Task: estimate the PBE+D3(BJ) result for Td-WTe2.
Answer: longest W bond length in the first coordination shell 2.837 angstrom

Q: What does hybrid DFT (HSE06) give for RbNiCl3 [P63/mmc] (-2% biaxial strain in the (0001) plane)?
A: The maximum local spin moment is 1.622 μB.
As measured, unstrained RbNiCl3 (P63/mmc) has an ordered moment of 1.3 μB (for Ni, extrapolated to 0 K, neutron diffraction).

Q: What does rigid-ion Morse (force field) give for tetragonal MgO [P4_2/mnm, tetragonal]?
A: The atomic volume is 13 Å3/atom.
As measured, MgO (Fm-3m) has a volume of 9.28 Å³/atom (77 K, diffraction).

Q: What does revPBE give for a 2D form of WSeTe (both in-plane lattice constants changed by -1.2%)?
A: The calculated lowest direct band-gap energy E_dir is 1.322 eV.

Q: What does DFT-PBE give for tetragonal Pb2MnZnO4 [P4/mmm, tetragonal] (remark: not the ground state)?
A: The magnetic moment is 0.0 Bohr magnetons per atom.

Task: estimate the PBE+D3(BJ) result for GaAl3N4 [P-43m].
Answer: directionally averaged hole effective mass (harmonic mean) 1.007 m₀

Task: estimate the DFT-PBEsol result for orthorhombic KLaZr2O6 [Amm2, orthorhombic].
Answer: calculated energy gap 3.2 eV

Q: What does DFT-PBE give for hexagonal InP [P6_3/mmc, hexagonal]?
A: The K0 is 71 GPa.
When InP (F-43m) is measured, the bulk modulus is 71 GPa (from measured elastic constants).

Task: estimate the DFT-PBE result for rhombohedral ordered Hf0.4Ti0.6N [R-3m, rhombohedral] ((0001) plane strained biaxially by -1%).
Answer: a-axis lattice constant 3.068 angstrom, c 38.02 angstrom, D_calc 9.169 g/cc, nearest-neighbor distance averaged over all atoms 2.169 angstrom, smallest first-neighbour distance of titanium 2.141 angstrom and longest Ti bond length in the first coordination shell 2.158 angstrom

Q: What does DFT-PBEsol give for Ba2YNbO6 [Fm-3m] (-3% uniaxial strain along [111])?
A: The softest optical mode frequency at q = 0 (negative if unstable) is -115.2 1/cm.

Task: estimate the SCAN result for tetragonal Pb2RuHfO6 [I4/m, tetragonal].
Answer: magnetic moment 0.2 Bohr magnetons per atom

Q: What does PBEsol+U give for orthorhombic HfSiO4 [Cmmm, orthorhombic]?
A: The directionally averaged hole effective mass (harmonic mean) is 1.646 m₀.

Task: estimate the SevenNet-0 (machine-learned potential) result for rhombohedral BiIn2GaS6 [R3, rhombohedral].
Answer: ΔEf -0.4 eV atom⁻¹

Q: What does MACE-MPA-0 (machine-learned potential) give for trigonal NbAlN2 [P-3m1, trigonal] ((0001) plane strained biaxially by +1.2%)?
A: The atomic volume is 10 Å3/atom.

Task: estimate the DFT-PBE result for rhombohedral Co2PtCu4 [R3m, rhombohedral] ((0001) plane strained biaxially by -1.2%).
Answer: N(E) within ~0.2 eV of EF 0.752 states/eV per atom, electron spin polarization in an energy window around EF -56.79 % and maximum local spin moment 1.691 μB

Q: What does SCAN give for trigonal Ti4Al2CN [P-3m1, trigonal] ((0001) plane strained biaxially by +0.75%)?
A: The calculated energy gap is 0.0 eV.